Heusler Fe2TiGa was studied in r2SCAN, where its energy of formation equals -0.19 eV per atom.
Na2Pb2S3 (space group I213, #199) was studied in r2SCAN, where its volume equals 24.8 Å³ per atom.
Within r2SCAN, a (001)-oriented BaNiC2 surface (space group Amm2, #38) (spin polarisation off) is found to have a surface energy of 0.91 J/m².
HfN on 2.1 nm HfO2 and 0.5 nm SiO2, cap plane with 1 Sc, oxygen plane with 1 C and 2 N was studied in our DFT code (LDA), where its threshold voltage equals 0.283 V, its log10 of the gate leakage equals -3.99 A/cm², its channel charge equals 7.18 10¹²/cm², its effective work function equals 4.48 eV and its work of separation equals 7.55 J/m².
Within r2SCAN, EuAg5Cd (space group I-4m2) is found to have a volume of 20.5 Å³ per atom.
Hg paired with S in Al12Ga24N36 was studied in VASP (PBE+U), where its log10 of the hole capture coefficient equals -6.83 cm³/s and its radiative electron capture coefficient equals 3.63 10⁻¹³ cm³/s.
threefold-coordinated oxygen vacancy adjacent to Al in HfO2 at Δμ(O) = −2 eV was studied in VASP (PBEsol, Makov-Payne) (remark: Fermi level 2 eV below the conduction edge), where its formation energy equals 2.85 eV.
Within our DFT code (rVV10), the coordination polymer [Mg(SiF6)(pyrazine)(aminopyrazine)]_n is found to have a free diameter at the neck of 3.10 Å, a binding of CO2 of 50.6 kJ/mol, a binding of C2H2 of 60.3 kJ/mol and a binding of Xe of 45.9 kJ/mol.
Within r2SCAN, PrRu2P2 (space group I4/mmm, #139) is found to have an energy of formation of -1.11 eV per atom.
Within derived from a search for surface states (r²SCAN), Y2O2Se (space group P-3m1, #164) is found to have a share of the crystal's semilocal gap that the face keeps of 93 %.
Within r2SCAN, La3PbO (space group Pm-3m, #221) is found to have a density of 8.10 g/cm³, an energy above competing phases of 13 meV/atom, a cohesive energy of 5.11 eV/atom and a states at Fermi level of 0.92 per eV per atom.
Within r²SCAN+rVV10, a (001)-oriented LuOs2Si2 surface (space group I4/mmm, #139) is found to have a surface energy of 2.01 J/m².
Within r2SCAN, GaAsO4 (space group Cmmm, #65) is found to have a volume of 9.5 Å³ per atom. In experiments on GaAsO4 (P3121), the volume is 13.63 Å³/atom (293 K, diffraction).
NaCl-type ThSb was studied in PBE, where its energy of formation equals -0.91 eV per atom.
SnSe2 (space group P-3c1, #165) was studied in r²SCAN+rVV10, where its energy of formation equals -0.42 eV per atom. As measured, SnSe2 (P-3m1) has a formation enthalpy of -120 kJ/mol, or -0.43 eV/atom (298 K, thermochemical tables).
Within r2SCAN, CsNdNb2O7 (space group Pmc21, #26) (remark: 4f moments left out) is found to have a net moment of 0.00 μB per atom.